| formula | space group | system | theory | remark | result | experimental value |
|---|---|---|---|---|---|---|
| Mo2CrSi | Ama2 | - | r2SCAN+SOC | - | m_L(Cr) with spins along the c direction -0.002 Bohr magnetons; Cr orbital magnetic moment (spin quantization axis along b) 0.002 Bohr magnetons | - |
| FeIrPd | P4/nmm | - | r2SCAN+SOC | - | MAE per unit volume 0.74 MJ/m³; E_MCA 0.19 meV per magnetic atom | - |
| Ni3Ti-type HfPd3 | - | conduction electrons | HSE06+SOC | - | S at carrier concentration 1e+21 cm⁻³ and T = 600 K 5 μV/K | - |
| Ti3O5(OH)2 | C2/m | on the r2SCAN+rVV10 structure | evGW0 | - | theoretical smallest valence-to-conduction band separation at the same k-point 5.57 eV | Ti3O5(OH)2 (layered trititanate, C2/m): band gap = 3.65 eV (nanostructure, UV-vis diffuse reflectance) |
| TiAs2O7 | C2/c | interstitial Ti, in the growth that favours it most | r2SCAN with HSE06 band edges | further charges may be stable | formation energy at the VBM for charge state +2 -2.09 eV | - |
| TaMoPt2 | I4/mmm | - | DFT (r2SCAN) | - | principal EFG component V_zz at the Ta site 4.30 ×10²¹ V/m²; abs(C_Q) for Ta 330 MHz; highest NQR transition frequency for Ta 70.7 MHz; principal EFG component V_zz at the Mo site 0.25 ×10²¹ V/m² | - |
| silicon(001) contacted by niobium nitride | - | - | DFT (r2SCAN) | - | interfacial energy γ 0.87 J m⁻² | - |
| AgPd(SO4)2 | C2/m | T = 300 K | DFT (r2SCAN) | - | lattice thermal conductivity 1.8 W/mK; lattice thermal conductivity κ_pure of isotopically pure material 1.8 W/mK; lattice thermal conductivity κ_L for 100 nm grains 1.6 W/mK; thermal diffusivity α (lattice only) 0.83 mm²/s; heat-capacity-weighted anharmonic linewidth (% of frequency) 4.0 | - |
| BaCu2P4 | Fddd | holes | HSE06+SOC | - | S at carrier concentration 1e+19 cm⁻³ and T = 300 K 2 μV/K | - |
| Ag3Mn3TiS8 | R-3m | - | r2SCAN+SOC | - | m_L(Mn) with spins along the c direction 0.002 Bohr magnetons; μ_orb of Mn (spins ∥ a) 0.001 Bohr magnetons | - |
| NiCu2Au | I-4m2 | - | DFT (r2SCAN) | - | principal EFG component V_zz at the Au site -4.08 ×10²¹ V/m²; η_Q(Au) 0.00 | - |
| ThNF | R-3m | F on N's site, in the growth that favours it most | r2SCAN with HSE06 band edges | further charges may be stable | formation energy at the VBM for charge state +2 -4.39 eV | - |
| Ti2MnCoPt2Al2 | P-4m2 | - | DFT (r2SCAN) | - | principal EFG component V_zz at the Mn site 0.79 ×10²¹ V/m² | - |
| MnNi6Ir | P4/mmm | - | r2SCAN+SOC | - | MAE per unit volume 7.89 MJ/m³; E_MCA 0.65 meV per magnetic atom; magnetocrystalline anisotropy field μ₀H_A 16 T; magnetic hardness parameter κ 2.53; theoretical maximum energy product 308 kJ/m³ | - |
| PdAu2Al6 | Immm | - | DFT (r2SCAN) | - | principal EFG component V_zz at the Au site 1.10 ×10²¹ V/m²; η_Q(Au) 0.23 | - |
| YMgPt2Ge2 | P-3m1 | - | DFT (r2SCAN) | - | principal EFG component V_zz at the Pt site 21.6 ×10²¹ V/m²; η_Q(Pt) 0.00 | - |